Simulation summary

When cubic lutetium dihydride (strained +3% in shear between [001] and [110]) is calculated with DFT (r2SCAN), the resistivity at 300 K is 13.8 μΩ cm. In experiments on unstrained LuH2 (cubic fluorite, Fm-3m), the resistivity is 9.3 μΩ cm (295 K, four-probe resistivity).
When tetragonal PdBaSiGe2 [I4mm] is calculated with DFT (PBEsol), the resistivity at 300 K is 17.9 μΩ cm.
When tetragonal InNi5P [P4/mmm] is calculated with DFT (r2SCAN), the resistivity at 300 K is 11.4 μΩ cm.
We ran DFT (PBEsol) on TaWMo2As4 [Pmm2] (on the lattice of TaWMo2P4) and found that its resistivity at 300 K is 17.1 μΩ cm.
We ran DFT (PBEsol) on cubic ordered Sr0.5Ca0.5Cd [Fm-3m] (lattice fixed to that of SrCaAg2) and found that its resistivity at 300 K is 17.0 μΩ cm.
When tetragonal AgPd2Zr [I4/mmm] is calculated with DFT (PBEsol), the resistivity at 300 K is 9.8 μΩ cm.
When trigonal Ga2Ag2MgSr [P-3m1] is calculated with DFT (r2SCAN), the resistivity at 300 K is 15.6 μΩ cm.
When trigonal Cu2MoTi3 [P-3m1] is calculated with DFT (PBEsol), the resistivity at 300 K is 40.2 μΩ cm.